{"formula": "PbAs2S4", "sg": "Pnma, orthorhombic", "xc": "HSE06 hybrid DFT", "computed smallest direct gap [eV]": 1.558}
{"formula": "α-quartz silicon(IV) oxide", "case": "(0001) biaxial strain, ε = -1.5%", "experimental value": "unstrained SiO2 (P3221): volume = 12.55 Å³/atom (diffraction)", "xc": "PET-OMat-S (machine-learned potential)", "volume per atom [Å^3/atom]": 13.0}
{"formula": "PbSi5C2Ge4", "sg": "Pm, monoclinic", "xc": "LAK", "N(E) within ~0.4 eV of EF [states/eV per atom]": 0.197}
{"formula": "Sn3Ni3Sb", "sg": "Cm, monoclinic", "case": "(100) biaxial strain, ε = +1.5%", "xc": "vdW-DF-C09", "volume per atom [Å^3/atom]": 18.2}
{"formula": "Ni3Ag2SbO8", "sg": "R-3m, rhombohedral", "case": "pressure: 8 GPa", "xc": "DFT (PBEsol)", "relative volume variation [%]": -4.596}
{"formula": "SnGe3Si2N8", "sg": "Pm", "xc": "MACE-MPA-0 (machine-learned potential)", "lowest zone-center optical phonon frequency (negative if imaginary) [cm⁻¹]": 89.87}
{"formula": "GaIn3SbAs3", "sg": "R3m, rhombohedral", "xc": "PET-OMat-S (machine-learned potential)", "elastic stiffness c44 [GPa]": 22.55, "Voigt-Reuss-Hill Poisson ratio ν_VRH": 0.269, "Vickers hardness (empirical model) [GPa]": 3.913, "longitudinal sound velocity vl (polycrystalline) [km/s]": 3.927, "polycrystalline shear wave velocity [km/s]": 2.209, "Debye temperature from elastic wave velocities [K]": 236.2}
{"formula": "hexagonal indium mononitride", "experimental value": "bulk modulus = 140 GPa (wurtzite, X-ray)", "xc": "r2SCAN meta-GGA", "K0 [GPa]": 139}
{"formula": "tantalum(IV) oxide (TaO2)", "sg": "R-3m, rhombohedral", "experimental value": "TaO2 (I41/a): volume = 11.31 Å³/atom (diffraction)", "xc": "r²SCAN+rVV10", "volume per atom [Å^3/atom]": 12.1}
{"formula": "GaInN2", "sg": "P3m1, trigonal", "case": "-0.75% [1-100] uniaxial strain", "xc": "PET-MAD-S 1.6 (machine-learned potential)", "E(ε) − E(0) [meV atom⁻¹]": 0.528, "applied uniaxial stress (σ > 0 for tension) [GPa]": -1.589}
{"formula": "inverse Heusler AlCoMn2", "case": "(001) biaxial strain, ε = +2.4%", "xc": "DFT (PBEsol)", "remark": "doubtful", "lowest zone-center optical phonon frequency (negative if imaginary) [cm⁻¹]": 237.8}
{"formula": "NaLi3S2", "sg": "Fd-3m", "xc": "DFT-LDA", "volume per atom [Å^3/atom]": 15.9}
{"formula": "PbGe7", "sg": "P3m1, trigonal", "xc": "GFN1-xTB (tight binding)", "elastic stiffness c33 [GPa]": 109.3, "elastic stiffness c44 [GPa]": 21.36}
{"formula": "RuPtPdNi", "sg": "Pmmm", "case": "on the lattice of FePtPdNi", "xc": "DFT (PBEsol)", "computed band-gap energy [eV]": 0.00}
{"formula": "wurtzite boron nitride", "case": "(0001) biaxial strain, ε = -1.5%", "xc": "DFT (PBE)", "out-of-plane strain ε⊥ for the (0001) orientation [%]": 0.175}
{"formula": "SnGe", "sg": "P63/mmc", "xc": "LDA+SOC", "remark": "doubtful: it includes the strain energy of another functional's geometry", "E_form [eV atom⁻¹]": 0.15}
{"formula": "hafnium(III) nitride (HfN)", "sg": "P63/mmc, hexagonal", "case": "(0001) biaxial strain, ε = -1%", "xc": "DFT (PBE)", "remark": "without LO-TO splitting", "highest Γ-point phonon frequency [cm⁻¹]": 641}
{"formula": "ZnSnO2", "sg": "P4mm, tetragonal", "xc": "rev-vdW-DF2", "computed band-gap energy [eV]": 1.51}
{"formula": "Sn4LiNaAs4", "sg": "P2/m, monoclinic", "case": "(001) biaxial strain, ε = +0.8%", "xc": "SCAN", "N(E) within ~0.2 eV of EF [states/eV per atom]": 0.294}
{"formula": "Sn4In2NiPd", "sg": "P-3m1, trigonal", "xc": "SevenNet-l3i5 (machine-learned potential)", "remark": "without LO-TO splitting", "highest Γ-point phonon frequency [cm⁻¹]": 177}
{"formula": "Pt3CoGeSi3", "sg": "Pm, monoclinic", "xc": "DFT (PBEsol)", "volume per atom [Å^3/atom]": 14.3}
{"formula": "Hf2LaKO6", "sg": "P4/mmm, tetragonal", "xc": "AM05", "remark": "doubtful", "direction-averaged hole mass mh (harmonic mean) [m₀]": 1.559}
{"formula": "MnAgK2F6", "sg": "Fm-3m, cubic", "xc": "DFT (PBEsol)", "ρ_calc [g/cm3]": 3.854, "average nearest-neighbor distance [Å]": 2.189, "length of lattice vector a [Å]": 8.489, "average distance from the K site to its 12 nearest neighbors [Å]": 3.007}
{"formula": "TiSi2O6", "sg": "C222", "case": "+1% biaxial strain in the (001) plane", "xc": "DFT (PBE)", "E(ε) − E(0) [meV atom⁻¹]": 0.959, "mean in-plane normal stress in the tension-positive convention [GPa]": 1.067}
{"formula": "titanium(IV) oxide (TiO2)", "sg": "P3121, trigonal", "case": "+0.75% [0001] uniaxial strain", "xc": "Buckingham (force field)", "E(ε) − E(0) [meV atom⁻¹]": 0.086, "applied uniaxial stress (σ > 0 for tension) [GPa]": 0.175}
{"formula": "SnSi2C3", "sg": "I-4m2, tetragonal", "xc": "DFT (PBEsol)", "direction-averaged hole mass mh (harmonic mean) [m₀]": 0.432, "G_Hill [GPa]": 138.3, "VRH-averaged elastic modulus E [GPa]": 333.6, "elastic stiffness c11 [GPa]": 411.0, "elastic stiffness c12 [GPa]": 34.28}
{"formula": "BiBa2SbO6", "sg": "P4/mmm, tetragonal", "case": "[001]–[110] shear strain: +3.6%", "xc": "DFT (PBEsol)", "average nearest-neighbor distance [Å]": 2.272, "shortest bond length from Bi to its first coordination sphere [Å]": 2.149, "first-shell Bi bond distance (max.) [Å]": 2.275}
{"formula": "GeSiO4", "sg": "P21/c, monoclinic", "case": "+1.5% [001] uniaxial strain", "xc": "DFT-LDA", "computed smallest direct gap [eV]": 2.728}
{"formula": "La2SSe2", "sg": "P-6m2, hexagonal", "xc": "DFT-LDA", "direction-averaged hole mass mh (harmonic mean) [m₀]": 0.410, "G_Hill [GPa]": 10.08, "VRH-averaged elastic modulus E [GPa]": 28.51, "elastic stiffness c11 [GPa]": 79.58, "elastic stiffness c12 [GPa]": 73.80}
{"formula": "CuPt-ordered Ga2PAs", "sg": "R3m, rhombohedral", "experimental value": "Ga2PAs (alloy, F-43m): band gap = 2.0 eV (300 K)", "xc": "MS2", "computed band-gap energy [eV]": 1.51}
{"formula": "In6LaLi", "sg": "P4/mmm, tetragonal", "case": "+3% strain along [110], no Poisson relaxation", "xc": "DFT (PBEsol)", "first-shell La bond distance (max.) [Å]": 3.385}
{"formula": "NiCu6Al", "sg": "R-3m", "xc": "SevenNet-l3i5 (machine-learned potential)", "lowest zone-center optical phonon frequency (negative if imaginary) [cm⁻¹]": 78.55}